Formula, Space group, Case, Theory, Remark, Result, experiment
manganese boride Mn3B4, Immm, -2.4% (100) biaxial strain, DFT-LDA, -, magnetization M 0.5 μ_B/atom, -
Li2SnGeTe4, Cm, -, GGA-PBEsol, -, calculated Eg (direct) 0.539 eV, -
B5PAs3Sb, R3m, -0.5% (0001) biaxial strain, r2SCAN+D3(BJ), -, me* 0.31 m_0, -
Cd3Zn4SSe6, Cm, -, GGA-PBEsol, -, hole conductivity effective mass (directional harmonic mean) 0.203 m_0, -
Y3Tl, Pm-3m, -, r²SCAN, -, cell parameter a 4.857 Å; crystal density 6.826 g/cm^3; mean nearest-neighbour distance 3.435 Å; smallest first-neighbour distance of yttrium 3.435 Å; longest Y–neighbour distance in the first coordination sphere 3.435 Å, -
CoNiRu6 intermetallic, Cmmm, -, r²SCAN, doubtful, average volume per atom 14 A^3/atom, -
RbSeO2F, P21/m, -, DFT-LDA, doubtful: it includes the strain energy of another functional's geometry, formation enthalpy -1.6 eV per atom, -
tantalum niobium phosphide TaNb5P6, R3, -, r²SCAN, -, calculated band gap Eg 0.0 eV, -
MoO3 (molybdenum(VI) oxide), Cmcm, "ε_[100] = -1%, uniaxial", r2SCAN+rVV10, -, strain energy 1.933 meV atom⁻¹; uniaxial normal stress (compression negative) -4.721 GPa, -
GeS2 (germanium disulfide), P42/nmc, -, HSE06+D3, -, average volume per atom 23 A^3/atom, GeS2 (I-42d): volume = 22.88 Å³/atom (diffraction)
AlB2-type MgB2, P6/mmm, -, DFT-LDA, without LO-TO splitting, highest Γ-point phonon frequency 701 1/cm, -
wurtzite magnesium telluride, P63mc, "ε_[11-20] = -1.5%, uniaxial", MS0, -, hole conductivity effective mass (directional harmonic mean) 0.606 m_0; strain energy 0.977 meV atom⁻¹; uniaxial normal stress (compression negative) -0.612 GPa, -
Ba3V2O3S4, P63, -, PBEsol+DMFT, -, largest long-lived d-shell local moment in the paramagnetic state 1.957 μB; maximum instantaneous local moment of a d shell 2.370 μB; QP mass enhancement 3.426, -
palladium germanide Pd7Ge, Fm-3m, -, OFR2, -, formation enthalpy -0.2 eV per atom, -
lead iridium bismuth oxide Pb2IrBiO6, R-3, -, HSE, without LO-TO splitting, highest Γ-point phonon frequency 639 1/cm, -
Eu2H3Cl, P-3m1, "+2.4% biaxial strain in the (0001) plane, other dimensions held", r²SCAN, -, maximum local spin moment 6.777 μB; strain energy 6.533 meV atom⁻¹; mean in-plane normal stress in the tension-positive convention 2.624 GPa, -
RuPt3Al4 intermetallic, P4/mmm, -, GGA-PBEsol, -, formation enthalpy -0.9 eV per atom, -
scandium manganese aluminum germanide ScMn6Al2Ge4, P-6m2, ferromagnetic (10-11) sheets with alternating magnetization, GGA-PBEsol, -, density of states within about 0.4 eV of the Fermi energy 0.921 states/eV per atom; maximum local spin moment 1.452 μB; energy relative to the FM-initialized state 47.59 meV per Mn atom, -
In5Ga2ScN8, P3m1, -, MACE-MPA-0 (machine-learned potential), without LO-TO splitting, highest Γ-point phonon frequency 621 1/cm, -
Ca8Co, Fm-3m, -, DFT-LDA, -, lowest zone-centre optic mode frequency (negative when imaginary) 69.92 1/cm, -
fcc argon, Fm-3m, under 4 GPa pressure, B1WC, -, calculated band gap Eg 10.6 eV, "Ar (fcc, Fm-3m) at ambient pressure: band gap = 14.19 eV"
MgHg2ZnTe4, P-4m2, +1% uniaxial strain along [001], CHGNet 0.3.0 (machine-learned potential), -, average volume per atom 34 A^3/atom, -
Ti4Ni4GeSi3, Pm, "ε_[100] = +1%, uniaxial", GGA-PBEsol, -, longest Ti–neighbour distance in the first coordination sphere 3.269 Å; strain averaged over the two transverse directions -0.269 %, -
MgPb3Se2Te2, R3m, -1% (10-10) biaxial strain, HSE, -, calculated band gap Eg 0.9 eV, -
barium iridium copper oxide Ba2IrCuO6, I4/m, +1% (100) biaxial strain, GGA-PBEsol, -, average volume per atom 13 A^3/atom, -
Mg2ZrCu intermetallic, P4/mmm, -, HSE12s, -, calculated band gap Eg 0.0 eV, -
C2H6S2, P212121, +1.5% shear strain between [100] and [010], HSE06+D3(BJ), doubtful: the cell isn't fully relaxed, me* 1.49 m_0, -
Mg2SnSiN4, I-4, -1.5% (001) biaxial strain, G0W0+BSE, -, refractive index at 589 nm including excitonic effects 2.268, -
zinc magnesium oxide Zn3MgO, Pm-3m, -, HSE, -, lowest zone-centre optic mode frequency (negative when imaginary) -176.0 1/cm, -
brannerite-type zinc metavanadate, -, -1.5% (010) biaxial strain, HSE, -, calculated band gap Eg 3.5 eV, "unstrained ZnV2O6 (C2/m): band gap = 2.09 eV (powder, diffuse reflectance)"
Sr2Ca2AsBiO, I4mm, -1.5% (110) biaxial strain, r²SCAN, doubtful, imaginary part of the refractive index at 589 nm 0.219, -
Ni3Au, P63/mmc, on the lattice of Ni3In, PBEsol+SOC, -, density of states within about 0.2 eV of the Fermi energy 1.877 states/eV per atom; maximum local spin moment 0.521 μB; maximum absolute site-resolved orbital moment m_orb 0.037 μB, -